Relaxed structures from a DFT study of interstitial K in BN (F-43m)

They can include metastable forms and reference structures, such as a clean host or a free molecule. Learned potentials proposed many of the starting structures, and made any amorphous part.

A periodic cell (B64KN64, charge -3), relaxed in HSE06 with forces of up to 0.14 eV/Å left:
129
Lattice="-7.2194 0 7.2194 0 7.2194 7.2194 -7.2194 7.2194 0" pbc="T T T"
B -1.798 1.811 0.027
B -3.615 3.622 0.026
B -7.209 7.214 0.027
B -5.451 5.378 0.092
B -3.624 1.822 1.805
B -5.427 3.6 1.846
B -7.229 5.402 1.847
B -9.007 7.206 1.805
B -3.676 5.376 1.875
B -5.454 7.153 1.875
N -2.699 2.783 2.641
N -8.046 8.129 2.642
N -4.518 4.459 2.79
N -6.37 6.311 2.79
B -1.772 1.836 3.431
B -5.413 1.799 3.634
B -7.218 3.611 3.645
B -3.612 3.588 3.642
B -9.03 5.418 3.634
B -1.814 5.412 3.641
B -7.24 7.217 3.643
B -3.614 7.215 3.637
B -5.416 9.015 3.641
B -7.226 10.822 3.648
B -5.429 5.399 3.653
N -9.914 8.139 3.85
N -4.519 2.737 4.52
N -6.32 4.509 4.545
N -2.711 4.504 4.547
N -8.091 6.311 4.519
N -4.517 6.312 4.547
N -6.324 8.118 4.547
N -8.147 9.9 4.534
B -9.988 8.06 5.175
B -5.457 0.074 5.439
B -7.222 1.82 5.443
B -9.01 3.608 5.443
B -5.426 3.614 5.438
B -10.754 5.375 5.438
B -7.215 5.404 5.438
B -3.616 5.405 5.446
B -5.424 7.213 5.446
B -1.802 7.217 5.445
B -3.612 9.028 5.445
B -7.237 8.998 5.46
B -9.05 10.81 5.459
B -5.414 10.832 5.455
B -7.218 12.634 5.455
B -3.797 1.909 5.633
B -8.914 7.038 5.633
N -9.667 5.938 6.194
N -12.114 8.38 6.197
N -2.709 6.313 6.343
N -4.516 8.12 6.343
N -6.325 9.924 6.341
N -8.125 11.722 6.342
N -6.375 2.772 6.36
N -8.058 4.455 6.359
N -4.517 4.516 6.35
N -6.313 6.311 6.351
N -8.057 8.107 6.438
N -9.941 9.989 6.436
B -5.513 1.846 7.245
B -7.213 3.617 7.245
B -8.983 5.319 7.244
B -5.419 5.41 7.246
B -3.614 7.215 7.246
B -5.426 9.026 7.246
B -9.023 12.622 7.245
K -10.824 7.226 7.255
B -7.205 7.217 7.285
B -8.982 9.066 7.347
B -10.831 10.842 7.285
B -7.224 10.825 7.262
N -8.114 2.716 8.139
N -4.52 6.309 8.134
N -2.708 8.121 8.134
N -4.526 9.931 8.131
N -8.118 13.523 8.132
N -9.937 4.507 8.151
N -6.313 4.516 8.164
N -8.11 6.315 8.176
N -13.543 8.111 8.152
N -6.317 8.123 8.156
N -11.734 9.938 8.176
N -8.071 9.978 8.174
N -9.926 11.731 8.155
N -6.366 11.683 8.152
N -11.998 6.051 8.414
N -9.668 8.381 8.428
B -9.035 3.642 9.02
B -5.443 7.222 9.028
B -14.407 9.014 9.021
B -10.826 12.606 9.028
B -7.217 5.421 9.068
B -8.988 7.276 9.1
B -7.208 9.034 9.076
B -10.773 9.06 9.1
B -12.628 10.832 9.069
B -9.015 10.84 9.076
N -4.583 8.12 9.864
N -9.93 13.467 9.865
N -8.122 4.516 9.959
N -9.938 6.321 9.964
N -6.312 6.316 9.963
N -11.728 8.11 9.964
N -8.075 8.12 10.014
N -13.534 9.927 9.959
N -6.317 9.928 9.964
N -9.929 9.973 10.014
N -11.733 11.737 9.963
N -8.121 11.732 9.963
B -3.629 7.203 10.663
B -7.214 7.226 10.867
B -9.015 9.034 10.876
B -10.822 10.835 10.867
B -12.612 12.657 10.877
N -6.36 8.122 11.718
N -9.927 11.69 11.718
N -8.125 6.312 11.765
N -9.927 8.121 11.768
N -11.736 9.924 11.765
N -8.121 9.928 11.765
N -13.533 11.735 11.767
N -11.687 13.582 11.764
N -8.123 8.123 13.561
N -9.926 9.926 13.562
N -11.735 11.725 13.572
N -13.544 13.532 13.572

A periodic cell (B64KN64, charge +1), relaxed in DD-RSH-CAM:
129
Lattice="-7.2194 0 7.2194 0 7.2194 7.2194 -7.2194 7.2194 0" pbc="T T T"
B -0.017 0.012 0.007
B -7.214 5.388 1.838
B -3.62 5.426 1.809
B -5.395 7.209 1.838
N -1.389 1.385 2.236
N -2.84 2.834 2.682
N -4.498 4.492 2.715
N -6.166 6.159 2.789
K -7.633 7.626 3.207
B -1.969 1.964 3.504
B -3.617 0.011 3.606
B -5.42 1.803 3.621
B -7.211 3.588 3.632
B -3.646 3.64 3.619
B -0.017 3.611 3.606
B -5.31 5.305 3.648
B -9.004 5.389 3.627
B -1.808 5.414 3.62
B -3.594 7.205 3.632
B -5.396 8.998 3.627
B -6.716 6.709 4.122
N -4.508 2.696 4.526
N -2.702 4.502 4.526
N -9.911 8.127 4.477
N -8.133 9.906 4.476
N -6.282 4.452 4.558
N -4.457 6.276 4.558
N -8.052 6.16 4.672
N -6.166 8.046 4.673
B -5.423 0.004 5.42
B -7.222 1.803 5.424
B -0.01 5.417 5.42
B -9.006 7.21 5.446
B -1.809 7.217 5.424
B -10.823 9.018 5.422
B -7.217 9 5.446
B -3.621 9.028 5.409
B -9.025 10.817 5.422
B -5.434 10.835 5.409
B -5.391 3.569 5.451
B -7.194 5.304 5.531
B -3.574 5.385 5.451
B -5.311 7.187 5.532
N -6.314 2.696 6.332
N -8.127 4.493 6.342
N -4.494 4.488 6.347
N -9.933 6.327 6.314
N -2.702 6.308 6.332
N -11.736 8.119 6.325
N -8.115 8.109 6.329
N -4.499 8.122 6.341
N -9.92 9.914 6.326
N -6.333 9.926 6.314
N -8.126 11.73 6.325
N -6.283 6.276 6.382
B -7.222 3.64 7.197
B -9.034 5.427 7.222
B -10.837 7.225 7.226
B -7.211 7.206 7.248
B -3.647 7.216 7.196
B -12.641 9.018 7.24
B -9.026 9.02 7.234
B -5.433 9.028 7.222
B -10.821 10.815 7.242
B -7.232 10.83 7.226
B -9.024 12.636 7.24
B -5.433 12.647 7.22
B -5.392 5.386 7.268
N -8.158 2.833 8.002
N -2.838 8.151 8.002
N -6.315 4.503 8.139
N -9.959 4.552 8.101
N -11.746 6.326 8.128
N -8.126 6.316 8.129
N -4.509 6.309 8.14
N -13.583 8.126 8.15
N -9.93 8.118 8.13
N -6.321 8.12 8.129
N -11.734 9.914 8.141
N -8.124 9.923 8.131
N -4.558 9.953 8.101
N -9.919 11.728 8.141
N -6.332 11.74 8.127
N -8.132 13.577 8.149
B -7.338 1.964 8.874
B -1.969 7.332 8.874
B -9.073 3.679 8.99
B -7.223 5.414 9.034
B -9.027 7.218 9.035
B -5.419 7.217 9.035
B -10.828 9.02 9.037
B -7.224 9.021 9.035
B -3.685 9.067 8.989
B -12.641 10.818 9.038
B -9.025 10.821 9.037
B -5.432 10.833 9.029
B -10.823 12.635 9.038
N -8.139 4.52 9.921
N -9.931 6.315 9.934
N -6.323 6.317 9.932
N -11.73 8.109 9.945
N -8.126 8.12 9.933
N -4.525 8.133 9.922
N -13.583 9.906 9.927
N -9.929 9.923 9.936
N -6.321 9.925 9.934
N -11.735 11.73 9.935
N -8.115 11.724 9.945
N -9.911 13.578 9.928
B -5.423 5.417 10.833
B -7.224 7.219 10.838
B -9.026 9.021 10.838
B -10.836 10.83 10.831
N -8.128 6.318 11.737
N -9.93 8.12 11.738
N -6.323 8.122 11.737
N -11.746 9.927 11.726
N -8.126 9.925 11.739
N -13.551 11.732 11.729
N -9.933 11.74 11.727
N -11.738 13.545 11.729
B -9.034 10.834 12.63
B -10.842 12.647 12.629
N -8.139 8.133 13.535
N -9.96 9.953 13.502
N -11.753 11.746 13.526
N -13.551 13.545 13.541
B -9.073 9.067 14.378
B -10.86 10.854 14.422

A periodic cell (B64KN64, net moment 1 μB), relaxed in DD-RSH-CAM with forces of up to 0.16 eV/Å left:
129
Lattice="-7.2194 0 7.2194 0 7.2194 7.2194 -7.2194 7.2194 0" pbc="T T T"
B -7.22 7.212 0.036
B -7.219 5.402 1.832
B -9.03 7.213 1.832
B -5.426 7.23 1.829
B -7.202 9.006 1.829
B -3.157 4.056 2.439
N -2.628 2.648 2.505
N -4.565 4.584 2.504
N -6.311 6.308 2.732
N -8.124 8.121 2.733
B -2.128 5.085 3.255
B -1.81 1.822 3.612
B -9.027 5.405 3.627
B -5.391 5.403 3.612
B -7.219 7.213 3.633
B -5.411 9.02 3.622
K -3.631 3.585 4.278
N -6.301 4.472 4.52
N -8.122 6.31 4.526
N -4.47 6.304 4.512
N -9.96 8.131 4.52
N -6.316 8.116 4.521
N -8.127 9.962 4.513
N -2.292 4.921 4.73
N -4.905 2.307 4.817
B -7.21 5.402 5.423
B -9.03 7.222 5.423
B -5.406 7.206 5.422
B -7.226 9.026 5.422
B -3.608 9.006 5.419
B -5.426 10.824 5.419
B -5.522 3.499 5.503
B -3.49 5.53 5.475
B -10.932 8.91 5.502
B -8.903 10.942 5.475
N -8.124 4.504 6.328
N -4.491 4.493 6.323
N -9.928 6.308 6.329
N -6.31 6.304 6.315
N -8.128 8.122 6.315
N -4.515 8.107 6.321
N -9.939 9.942 6.322
N -6.325 9.917 6.321
N -6.385 2.684 6.403
N -2.691 6.373 6.411
N -11.748 8.047 6.403
N -8.059 11.741 6.41
B -7.217 3.597 7.239
B -9.008 5.424 7.219
B -5.398 5.4 7.22
B -10.835 7.216 7.238
B -7.219 7.212 7.22
B -9.033 9.034 7.219
B -5.431 9.001 7.213
B -1.805 8.999 7.224
B -10.825 10.827 7.237
B -3.635 10.797 7.191
B -5.433 12.627 7.224
B -3.611 7.22 7.255
B -12.649 9.002 7.272
B -7.212 10.821 7.255
B -9.008 12.643 7.278
N -8.074 2.664 8.082
N -9.955 4.477 8.105
N -6.301 4.505 8.117
N -8.12 6.312 8.12
N -4.517 6.306 8.137
N -11.768 6.358 8.082
N -9.927 8.131 8.117
N -6.326 8.106 8.125
N -2.715 8.098 8.124
N -11.732 9.92 8.139
N -8.126 9.914 8.137
N -4.533 9.899 8.097
N -9.923 11.728 8.149
N -6.334 11.717 8.124
N -13.542 8.109 8.164
N -8.114 13.537 8.168
B -8.839 3.516 8.953
B -7.192 5.41 9.021
B -10.916 5.593 8.953
B -9.022 7.24 9.021
B -5.428 7.202 9.04
B -10.826 9.024 9.036
B -7.23 9.005 9.04
B -3.615 8.981 8.983
B -12.627 10.825 9.036
B -9.024 10.818 9.044
B -5.452 10.817 8.982
B -10.833 12.627 9.044
N -8.054 4.468 9.856
N -6.326 6.299 9.936
N -9.964 6.378 9.856
N -11.731 8.124 9.939
N -8.133 8.106 9.936
N -4.523 8.108 9.936
N -13.528 9.92 9.94
N -9.928 9.92 9.941
N -6.323 9.909 9.936
N -11.732 11.723 9.941
N -8.122 11.721 9.947
N -9.93 13.53 9.947
B -10.808 7.23 10.833
B -3.627 7.214 10.839
B -9.023 9.009 10.842
B -14.422 10.843 10.833
B -10.831 10.82 10.843
B -7.218 10.805 10.839
B -12.642 12.628 10.842
B -7.275 7.157 10.868
B -5.502 8.93 10.874
N -6.4 8.032 11.743
N -9.917 8.114 11.745
N -11.734 9.918 11.742
N -8.123 9.912 11.748
N -13.538 11.734 11.746
N -9.928 11.723 11.745
N -11.74 13.528 11.748
N -8.042 6.39 11.868
B -9.025 10.816 12.642
B -10.835 12.626 12.642
B -8.984 7.223 12.673
B -7.246 8.986 12.665
B -14.428 12.668 12.673
B -12.666 14.405 12.665
N -9.929 9.91 13.54
N -11.741 11.722 13.54
N -8.128 8.124 13.582
N -13.527 13.524 13.582

A periodic cell (B64KN64, charge -1), relaxed in DD-RSH-CAM with forces of up to 0.43 eV/Å left:
129
Lattice="-7.2194 0 7.2194 0 7.2194 7.2194 -7.2194 7.2194 0" pbc="T T T"
B -7.226 7.207 0.029
B -7.221 5.403 1.825
B -9.029 7.211 1.825
B -5.423 7.226 1.825
B -7.206 9.009 1.825
N -2.601 2.655 2.467
B -3.148 4.066 2.503
N -4.559 4.614 2.464
N -6.312 6.308 2.727
N -8.124 8.12 2.727
B -2.134 5.078 3.321
B -3.62 0.004 3.625
B -1.801 1.827 3.604
B -7.208 3.591 3.626
B -9.023 5.409 3.624
B -5.386 5.412 3.604
B -7.218 7.214 3.626
B -5.412 9.021 3.62
K -3.759 3.462 4.093
N -6.291 4.474 4.52
N -8.118 6.314 4.522
N -4.477 6.301 4.509
N -9.957 8.141 4.519
N -6.316 8.115 4.518
N -8.131 9.955 4.509
N -2.412 4.799 4.752
N -4.919 2.292 4.934
B -9.018 3.601 5.422
B -10.831 5.414 5.421
B -7.2 5.404 5.42
B -9.027 7.232 5.42
B -5.4 7.202 5.416
B -7.229 9.032 5.415
B -3.603 9.005 5.415
B -5.427 10.828 5.415
B -5.512 3.495 5.546
B -3.497 5.467 5.461
B -10.936 8.92 5.544
B -8.964 10.934 5.462
N -8.115 4.511 6.323
N -4.505 4.483 6.336
N -9.921 6.318 6.323
N -6.306 6.308 6.317
N -8.124 8.127 6.316
N -4.512 8.108 6.317
N -9.949 9.927 6.336
N -6.325 9.92 6.316
N -6.406 2.691 6.429
N -2.7 6.358 6.397
N -11.74 8.027 6.429
N -8.074 11.733 6.398
B -7.224 3.602 7.25
B -9 5.432 7.208
B -5.398 5.398 7.225
B -10.831 7.208 7.25
B -7.214 7.218 7.224
B -3.602 7.212 7.242
B -9.033 9.034 7.225
B -5.425 9.008 7.206
B -1.801 9 7.22
B -10.83 10.821 7.238
B -7.22 10.83 7.242
B -5.432 12.633 7.22
B -12.655 8.996 7.281
B -9.015 12.637 7.259
N -8.079 2.675 8.085
N -9.93 4.502 8.071
N -6.305 4.512 8.127
N -8.111 6.319 8.123
N -4.513 6.313 8.139
N -11.756 6.354 8.085
N -9.921 8.128 8.127
N -6.315 8.116 8.127
N -2.713 8.096 8.118
N -11.735 9.916 8.148
N -8.12 9.919 8.139
N -4.525 9.907 8.089
N -9.925 11.726 8.149
N -6.336 11.72 8.116
N -13.547 8.105 8.167
N -8.118 13.533 8.162
B -8.849 3.55 8.941
B -10.882 5.584 8.941
B -7.191 5.42 9.037
B -9.012 7.241 9.036
B -5.418 7.215 9.048
B -10.825 9.022 9.04
B -7.217 9.014 9.047
B -3.604 8.99 8.973
B -12.629 10.826 9.039
B -9.023 10.82 9.042
B -5.443 10.829 8.972
B -10.831 12.628 9.042
N -8.052 4.479 9.871
N -6.314 6.311 9.939
N -9.951 6.38 9.871
N -11.733 8.122 9.939
N -8.12 8.118 9.938
N -13.53 9.918 9.939
N -9.925 9.922 9.943
N -11.73 11.727 9.943
N -8.118 11.722 9.946
N -9.929 13.532 9.946
N -4.509 8.129 9.952
N -6.303 9.922 9.951
B -10.806 7.223 10.834
B -9.018 9.008 10.842
B -14.428 10.844 10.835
B -10.828 10.823 10.841
B -12.643 12.633 10.844
B -7.261 7.17 10.888
B -5.495 8.937 10.934
N -6.391 8.041 11.741
N -9.916 8.114 11.741
N -11.73 9.921 11.739
N -8.121 9.915 11.749
N -13.537 11.734 11.742
N -9.924 11.727 11.743
N -11.735 13.531 11.749
N -8.039 6.393 11.829
B -7.238 5.453 12.647
B -8.979 7.193 12.646
B -7.247 8.986 12.674
B -12.664 14.405 12.674
N -9.924 9.914 13.535
N -11.739 11.728 13.534
N -8.133 8.118 13.578
N -13.534 13.52 13.578
B -10.841 10.812 14.405

A periodic cell (B64KN64, charge -2, net moment 1 μB), relaxed in DD-RSH-CAM with forces of up to 0.21 eV/Å left:
129
Lattice="-7.2194 0 7.2194 0 7.2194 7.2194 -7.2194 7.2194 0" pbc="T T T"
B -1.8 1.81 0.025
B -3.613 3.62 0.026
B -7.21 7.216 0.026
B -5.451 5.378 0.096
B -5.428 3.601 1.846
B -7.228 5.401 1.846
B -3.678 5.377 1.877
B -5.452 7.151 1.877
N -2.703 2.768 2.658
N -8.062 8.126 2.658
N -4.517 4.46 2.789
N -6.369 6.313 2.79
B -1.749 1.861 3.435
B -5.426 1.807 3.634
B -7.22 3.609 3.645
B -3.619 3.603 3.646
B -9.023 5.403 3.634
B -1.814 5.418 3.641
B -7.227 7.21 3.646
B -3.613 7.216 3.638
B -5.411 9.016 3.641
B -7.219 10.829 3.643
B -5.429 5.401 3.653
N -9.914 8.137 3.893
N -4.526 2.749 4.518
N -6.32 4.509 4.546
N -2.713 4.508 4.546
N -8.08 6.303 4.518
N -4.518 6.312 4.547
N -6.321 8.117 4.545
N -8.146 9.902 4.53
B -9.987 8.061 5.17
B -5.463 0.082 5.433
B -7.228 1.82 5.444
B -9.009 3.602 5.444
B -5.437 3.624 5.445
B -10.747 5.366 5.433
B -7.205 5.392 5.445
B -3.617 5.41 5.446
B -5.42 7.213 5.447
B -1.804 7.218 5.445
B -3.611 9.025 5.445
B -7.228 8.999 5.457
B -9.049 10.82 5.457
B -5.412 10.832 5.454
B -7.217 12.637 5.455
B -3.816 1.944 5.616
B -8.884 7.014 5.617
N -9.656 5.95 6.182
N -12.098 8.392 6.182
N -2.71 6.313 6.345
N -4.516 8.12 6.344
N -6.325 9.922 6.34
N -8.126 11.723 6.34
N -6.376 2.768 6.363
N -8.061 4.453 6.363
N -4.519 4.518 6.352
N -6.311 6.31 6.352
N -8.064 8.103 6.424
N -9.946 9.984 6.424
B -5.508 1.85 7.247
B -7.215 3.614 7.248
B -8.979 5.322 7.247
B -3.614 7.215 7.243
B -5.425 9.026 7.245
B -9.023 12.624 7.245
B -5.419 5.41 7.25
K -10.838 7.208 7.253
B -7.203 7.213 7.287
B -10.836 10.846 7.286
B -7.224 10.824 7.261
B -8.986 9.063 7.351
N -8.117 2.712 8.143
N -4.518 6.311 8.138
N -2.709 8.121 8.136
N -4.524 9.929 8.134
N -6.366 11.682 8.15
N -8.119 13.525 8.135
N -9.936 4.505 8.152
N -6.313 4.515 8.165
N -8.111 6.314 8.173
N -13.544 8.112 8.152
N -6.316 8.122 8.156
N -11.735 9.938 8.172
N -8.075 9.974 8.168
N -9.927 11.733 8.155
N -11.998 6.05 8.417
N -9.675 8.374 8.42
B -9.033 3.64 9.025
B -5.441 7.221 9.031
B -14.41 9.015 9.024
B -3.625 9.041 9.017
B -10.827 12.608 9.031
B -9.008 14.424 9.017
B -7.217 5.419 9.067
B -8.991 7.277 9.101
B -7.212 9.033 9.074
B -10.772 9.058 9.101
B -12.629 10.831 9.067
B -9.016 10.837 9.074
N -4.57 8.122 9.878
N -9.927 13.48 9.879
N -8.123 4.516 9.96
N -9.939 6.321 9.964
N -6.312 6.317 9.962
N -11.727 8.109 9.964
N -8.077 8.121 10.01
N -13.534 9.925 9.96
N -6.318 9.928 9.961
N -9.928 9.971 10.009
N -11.732 11.736 9.962
N -8.121 11.731 9.961
B -3.655 7.176 10.664
B -7.219 7.228 10.865
B -9.017 9.032 10.875
B -10.821 10.829 10.865
B -12.619 12.649 10.871
N -6.362 8.124 11.717
N -9.925 11.687 11.717
N -8.125 6.314 11.765
N -9.927 8.121 11.768
N -11.735 9.924 11.766
N -8.121 9.927 11.764
N -13.532 11.737 11.768
N -11.688 13.581 11.76
N -8.124 8.123 13.562
N -9.926 9.925 13.563
N -11.728 11.729 13.571
N -13.539 13.539 13.571

A periodic cell (B64KN64, charge -3), relaxed in DD-RSH-CAM with forces of up to 0.18 eV/Å left:
129
Lattice="-7.2194 0 7.2194 0 7.2194 7.2194 -7.2194 7.2194 0" pbc="T T T"
B -1.798 1.811 0.028
B -3.615 3.621 0.027
B -7.209 7.214 0.027
B -5.451 5.378 0.094
B -3.624 1.822 1.804
B -5.427 3.6 1.846
B -7.229 5.402 1.847
B -9.007 7.206 1.805
B -3.678 5.376 1.875
B -5.454 7.151 1.876
N -2.699 2.783 2.641
N -8.046 8.129 2.642
N -4.518 4.459 2.789
N -6.369 6.312 2.789
B -1.775 1.834 3.428
B -5.413 1.799 3.634
B -7.219 3.611 3.645
B -3.614 3.589 3.643
B -9.03 5.417 3.634
B -1.814 5.412 3.642
B -7.239 7.215 3.643
B -3.614 7.215 3.637
B -5.416 9.015 3.641
B -7.227 10.822 3.648
B -5.429 5.399 3.654
N -9.914 8.139 3.845
N -4.519 2.737 4.52
N -6.32 4.509 4.545
N -2.712 4.505 4.547
N -8.091 6.31 4.519
N -4.517 6.313 4.548
N -6.323 8.118 4.547
N -8.148 9.899 4.534
B -9.987 8.061 5.168
B -5.458 0.078 5.439
B -7.222 1.82 5.443
B -9.01 3.607 5.443
B -5.427 3.614 5.438
B -10.75 5.374 5.438
B -7.214 5.403 5.438
B -3.616 5.405 5.446
B -5.424 7.213 5.447
B -1.802 7.217 5.445
B -3.611 9.028 5.445
B -7.237 8.997 5.461
B -9.051 10.811 5.46
B -5.414 10.832 5.455
B -7.218 12.634 5.455
B -3.799 1.909 5.633
B -8.915 7.036 5.633
N -9.665 5.937 6.194
N -12.115 8.381 6.197
N -2.71 6.314 6.343
N -4.515 8.12 6.343
N -6.325 9.924 6.342
N -8.125 11.723 6.343
N -6.375 2.772 6.361
N -8.058 4.454 6.36
N -4.517 4.516 6.351
N -6.313 6.311 6.351
N -8.057 8.106 6.439
N -9.942 9.989 6.437
B -5.514 1.845 7.243
B -7.213 3.616 7.243
B -8.984 5.317 7.242
B -5.419 5.41 7.246
B -3.614 7.215 7.246
B -5.426 9.026 7.246
B -9.023 12.623 7.246
K -10.823 7.227 7.252
B -7.204 7.218 7.286
B -10.83 10.842 7.286
B -7.223 10.825 7.264
B -8.982 9.066 7.35
N -8.114 2.716 8.139
N -4.52 6.309 8.135
N -2.709 8.121 8.134
N -4.525 9.931 8.131
N -8.118 13.523 8.132
N -9.937 4.507 8.151
N -6.313 4.516 8.164
N -8.11 6.315 8.176
N -13.543 8.112 8.151
N -6.317 8.122 8.156
N -11.734 9.938 8.175
N -8.072 9.977 8.174
N -9.926 11.732 8.155
N -6.366 11.683 8.151
N -11.997 6.052 8.414
N -9.668 8.381 8.428
B -9.036 3.642 9.021
B -5.443 7.224 9.028
B -14.408 9.012 9.021
B -10.825 12.606 9.029
B -7.217 5.421 9.068
B -8.988 7.278 9.101
B -7.208 9.034 9.077
B -10.771 9.061 9.101
B -12.628 10.831 9.068
B -9.015 10.84 9.077
N -4.583 8.119 9.863
N -9.93 13.467 9.864
N -8.122 4.516 9.958
N -9.938 6.321 9.965
N -6.312 6.316 9.963
N -11.727 8.11 9.965
N -8.075 8.12 10.014
N -13.534 9.927 9.959
N -6.317 9.928 9.963
N -9.929 9.973 10.014
N -11.733 11.737 9.963
N -8.121 11.732 9.963
B -3.628 7.204 10.659
B -7.214 7.228 10.867
B -9.015 9.034 10.876
B -10.821 10.835 10.867
B -12.611 12.657 10.877
N -6.36 8.122 11.718
N -9.927 11.69 11.718
N -8.125 6.313 11.765
N -9.927 8.121 11.768
N -11.736 9.924 11.765
N -8.121 9.928 11.765
N -13.533 11.736 11.768
N -11.686 13.583 11.764
N -8.123 8.123 13.561
N -9.926 9.926 13.562
N -11.734 11.725 13.572
N -13.544 13.533 13.572

A periodic cell (B64KN64, net moment 1 μB), relaxed in r2SCAN with forces of up to 0.12 eV/Å left:
129
Lattice="-7.2194 0 7.2194 0 7.2194 7.2194 -7.2194 7.2194 0" pbc="T T T"
N -1.29 1.297 2.382
N -5.902 5.909 2.496
N -4.443 4.45 2.56
N -2.799 2.805 2.707
K -7.24 7.243 2.959
B -3.607 0.023 3.601
B -5.413 1.821 3.599
B -1.893 1.9 3.55
B -7.199 3.598 3.608
B -0.017 3.614 3.601
B -3.667 3.673 3.572
B -9.002 5.428 3.611
B -5.422 9.008 3.61
B -5.733 5.74 3.972
N -4.522 2.723 4.502
N -2.716 4.529 4.502
N -9.929 8.138 4.497
N -8.132 9.936 4.497
N -6.348 4.446 4.579
N -4.44 6.355 4.579
N -8.175 6.243 4.715
N -6.237 8.182 4.714
B -6.758 6.764 4.779
B -3.616 1.823 5.398
B -5.408 3.586 5.422
B -1.817 3.623 5.398
B -3.579 5.414 5.422
B -7.297 5.239 5.486
B -9.06 7.235 5.455
B -5.232 7.304 5.486
B -7.228 9.067 5.455
N -6.315 2.696 6.321
N -4.508 4.515 6.319
N -9.945 6.333 6.311
N -6.342 6.349 6.343
N -2.69 6.321 6.321
N -11.732 8.135 6.298
N -8.143 8.15 6.34
N -9.935 9.941 6.312
N -6.326 9.952 6.311
N -8.128 11.739 6.298
N -8.156 4.473 6.352
N -4.466 8.163 6.352
B -7.224 3.615 7.202
B -3.608 3.615 7.223
B -9.041 5.424 7.214
B -5.395 5.402 7.228
B -10.821 7.229 7.185
B -3.609 7.23 7.202
B -12.64 9.012 7.222
B -9.04 9.047 7.228
B -5.418 9.048 7.214
B -7.223 10.828 7.185
B -9.006 12.647 7.222
B -7.244 7.251 7.251
N -8.141 2.786 8.03
N -11.672 6.31 8.027
N -2.78 8.148 8.03
N -6.303 11.678 8.027
N -9.919 4.527 8.073
N -6.319 4.519 8.111
N -8.132 6.326 8.116
N -4.511 6.325 8.111
N -13.543 8.103 8.114
N -9.935 8.132 8.116
N -6.319 8.139 8.116
N -11.737 9.925 8.124
N -8.125 9.942 8.116
N -4.52 9.926 8.073
N -9.918 11.743 8.124
N -8.097 13.549 8.114
B -7.333 1.918 8.937
B -1.911 7.341 8.937
B -9.059 3.647 8.996
B -5.421 3.605 9.021
B -10.82 5.385 8.983
B -7.225 5.421 9.018
B -3.598 5.427 9.021
B -12.513 7.117 8.96
B -9.035 7.225 9.021
B -5.415 7.232 9.018
B -10.835 9.023 9.021
B -7.218 9.042 9.021
B -3.641 9.066 8.996
B -9.016 10.841 9.021
B -5.378 10.826 8.983
B -7.11 12.519 8.96
N -8.131 4.52 9.908
N -9.929 6.315 9.91
N -6.319 6.325 9.912
N -11.739 8.088 9.925
N -8.123 8.13 9.914
N -4.513 8.138 9.908
N -13.57 9.914 9.918
N -9.926 9.932 9.917
N -6.308 9.936 9.91
N -11.732 11.739 9.914
N -8.081 11.746 9.925
N -9.907 13.577 9.918
B -9.033 5.42 10.818
B -5.417 5.424 10.815
B -10.81 7.206 10.827
B -7.221 7.228 10.818
B -9.021 9.027 10.82
B -10.829 10.836 10.81
N -8.123 6.324 11.714
N -9.918 8.129 11.718
N -6.317 8.129 11.714
N -11.735 9.928 11.705
N -8.122 9.925 11.718
N -13.541 11.738 11.709
N -9.921 11.742 11.705
N -11.731 13.548 11.709
B -7.224 5.421 12.616
B -9.017 7.222 12.626
B -5.414 7.231 12.616
B -10.814 9.043 12.613
B -7.216 9.023 12.626
B -12.641 10.836 12.608
B -9.036 10.821 12.613
B -10.83 12.648 12.609
N -8.122 8.129 13.519
N -9.935 9.942 13.491
N -11.726 11.732 13.489
N -13.533 13.54 13.505
B -7.213 7.219 14.424
B -9.042 9.049 14.388
B -10.832 10.839 14.404
B -12.62 12.627 14.38
